First-principles data

With r²SCAN, we obtain for In2Al3N5 in C2/m (+2% biaxial strain in the (001) plane, other dimensions held) an electron effective mass of 0.22 electron masses.

With PBEsol+D3(BJ), we obtain for SeO$_2$ in P1 a theoretical smallest direct gap of 3.308 eV.

Calculations on Ba2SrInO in P4/mmm with HSE yield a lowest optical phonon at the zone centre (negative if imaginary) of 53.16 cm⁻¹.

Calculations on Al4BSb5 in I-4m2 with r²SCAN yield a volume of 27 Å³ per atom.

Calculations on BaPbZn$_2$O$_2$S$_2$ in P3m1 with r2SCAN+rVV10 yield an electron effective mass of 0.29 electron masses.

Calculations on WCu4 in I4/m with GGA-PBEsol yield a volume of 12 Å³ per atom.

With SevenNet-0 (machine-learned potential), we obtain for AuBiS2 in R-3m a formation energy of -0.1 eV per atom.

With DFT-LDA, we obtain for FeN in I4/mmm a density of states within about 0.4 eV of the Fermi level of 1.203 states/eV per atom and a largest spin moment on one atom of 1.686 μB.

With GGA-PBEsol, we obtain for LaCuAg3Si2 in Amm2 (+1.5% biaxial strain in the (001) plane) a volume of 18 Å³ per atom.

With GGA-PBEsol, we obtain for Hf$_4$MnCu in P4/mmm (uniaxial strain ∥ [100]: +1%) a lattice constant c of 10.63 Å, a density of 12.97 g/cm³, a mean distance to the nearest neighbour of 2.763 Å, a shortest distance from Cu to its first shell of neighbours of 2.814 Å, a longest distance from Cu to its first shell of neighbours of 3.185 Å and a mean transverse strain of -0.314 %.

Calculations on In$_3$Al$_2$B$_3$P$_8$ in P222 (-1% isotropic strain within the (010) plane) with r²SCAN yield a lattice constant a of 5.166 Å, a lattice constant b of 5.309 Å, a lattice constant c of 10.70 Å, a density of 3.842 g/cm³, a mean distance to the nearest neighbour of 2.169 Å and a shortest distance from P to its first shell of neighbours of 1.999 Å.

Calculations on Ti$_2$Cu$_3$ in I4/mmm (-0.5% isotropic strain within the (001) plane) with r²SCAN yield a magnetic moment of 0.3 μB per atom.

With MEAM (force field), we obtain for Ni$_2$Al$_3$ in I4/mmm (+2.4% [100] uniaxial strain, lateral dimensions fixed) an energy relative to the unstrained cell of 3.210 meV/atom and a uniaxial stress, positive in tension of 3.281 GPa.

Calculations on WSiO$_4$ in Pmmm (ordered, space group Pmm2, 50% unlike pairs) with LAK (remark: doubtful: it includes the strain energy of another functional's geometry) yield a formation energy of -2.3 eV per atom.

With GGA-PBEsol, we obtain for Sr$_3$NbFe$_2$S$_9$ in P-3m1 a volume of 20 Å³ per atom.

With evGW0@r2SCAN, we obtain for MgRh$_2$S$_4$ in Fd-3m (in the unit cell of MnRh$_2$S$_4$) a theoretical smallest direct gap of 1.644 eV.

With HSE, we obtain for CaTiH5 in Imma a volume of 11 Å³ per atom.

With GGA-PBEsol, we obtain for BaSrMgLaTe$_4$ in P2/m a volume of 34 Å³ per atom.

With PET-OMat-S (machine-learned potential), we obtain for RuCuAl4 in C2/m (remark: doubtful: it relaxed to a cell whose proportions differ from the given one's by over 8%; without LO-TO splitting) a highest zone-center phonon of 409 cm⁻¹.

With BEEF-vdW, we obtain for Ti$_5$RuFe$_4$ in P4/mmm (uniaxial strain ∥ [110]: +2.4%) a volume of 13 Å³ per atom.

With rev-vdW-DF2, we obtain for VCu$_3$ in Pmmn a density of states within about 0.2 eV of the Fermi level of 0.563 states/eV per atom.

With HSE06+D3(BJ), we obtain for C$_9$H$_5$F$_3$MoO$_3$ in P1 (remark: doubtful) an electron effective mass of 8.84 electron masses.

Experiment gives unstrained Al4CO4 (Cmc21) a volume of 12.46 Å³/atom (diffraction). Calculations on Al$_4$CO$_4$ in Cmc2$_1$ (uniaxial strain ∥ [100]: +0.5%) with HSE yield a volume of 12 Å³ per atom.

With DFT-LDA, we obtain for V$_2$TeSe$_6$ in P-31m (remark: doubtful: it includes the strain energy of another functional's geometry) a formation energy of -0.4 eV per atom.

Calculations on Ba$_3$IrO$_6$ in C2/m (-1.2% isotropic strain within the (010) plane) with vdW-DF-cx yield a largest spin moment on one atom of 1.431 μB.

Calculations on PSiF7 in P-1 with B3LYP yield a theoretical smallest direct gap of 5.581 eV.

With GGA-PBEsol, we obtain for V$_4$Pd$_4$AgAu$_3$ in C2 (+1% isotropic strain within the (001) plane) (remark: doubtful) a magnetic moment of 0.0 μB per atom.

With HSE, we obtain for Ba$_2$SrI$_6$ in P-62m (uniaxial strain ∥ [11-20]: -0.8%) a mean transverse strain of 0.311 %.

Calculations on TaPt$_6$Sb in P4/mmm with HSE yield a theoretical band gap of 0.0 eV.

With HSE, we obtain for SrCaTi$_4$O$_{10}$ in P1 (-1% isotropic strain within the (100) plane) a theoretical band gap of 4.6 eV.

Experimentally, WCo3 (P63/mmc) has a volume of 11.69 Å³/atom (diffraction). Calculations on χ-WCo$_3$ with r²SCAN yield a volume of 11 Å³ per atom.

Calculations on Pb$_2$SSe in I4$_1$/amd with r²SCAN yield a volume of 28 Å³ per atom.